| crystal | symmetry | system | functional | remark | result | expt. |
|---|---|---|---|---|---|---|
| BaPO2I | Cmcm | - | r2SCAN+D3(BJ) | - | volume 23 Å³ per atom | - |
| LaY2AlO6 | P3m1 | - | HSEsol | - | computed band gap 4.6 eV | - |
| PtPdCo4 | R-3m | - | DFT (PBE) | doubtful | volume 14 Å³ per atom | - |
| NbAlN2 | P-3m1 | (0001) plane strained biaxially by -2.4% | DFT (PBE) | - | computed band gap 0.0 eV | - |
| CrNbN2 | P4/mmm | uniaxial [001] strain of +1.6% | DFT (r2SCAN) | - | magnetic moment 0.6 μB per atom | - |
| Au3TaS2Te2 | Cmm2 | -2.4% (010) biaxial strain, out-of-plane dimension fixed | MACE-MPA-0 (machine-learned potential) | - | energy relative to the unstrained cell 5.485 meV/atom; mean in-plane stress, positive in tension -1.427 GPa | - |
| LiNi3Cu3Sn | Amm2 | (100) plane strained biaxially by -1.6% | SevenNet-0 (machine-learned potential) | - | energy relative to the unstrained cell 4.420 meV/atom; mean in-plane stress, positive in tension -3.757 GPa | - |
| calcite-type InBO3 | - | (10-10) plane strained biaxially by -3% | DFT (r2SCAN) | - | volume 10 Å³ per atom | unstrained InBO3 (R-3c): volume = 10.36 Å³/atom (296 K, diffraction) |
| ordered W0.5Mo0.5C | Pmm2 | - | DFT (PBEsol) | - | density of states within about 0.2 eV of the Fermi level 0.187 states/eV per atom; mean Fermi velocity 5.044 10⁵ m/s | - |
| Ba2Ge2Se3Te3 | Cm | - | DFT (LDA) | - | density 5.959 g/cm³; mean distance to the nearest neighbour 2.740 Å; lattice constant a 15.84 Å; lattice constant b 4.169 Å; lattice constant c 8.782 Å; β of the conventional cell 92.37 ° | - |
| Sc2GeSiO7 | Cm | - | DFT (PBE) | - | electron effective mass 2.34 electron masses | - |
| WCo | R-3m | - | DFT (PBEsol) | - | density 15.34 g/cm³; mean distance to the nearest neighbour 2.622 Å; lattice constant a 2.676 Å; lattice constant c 12.71 Å; mean distance from the Co site to its 12 nearest neighbours 2.649 Å | - |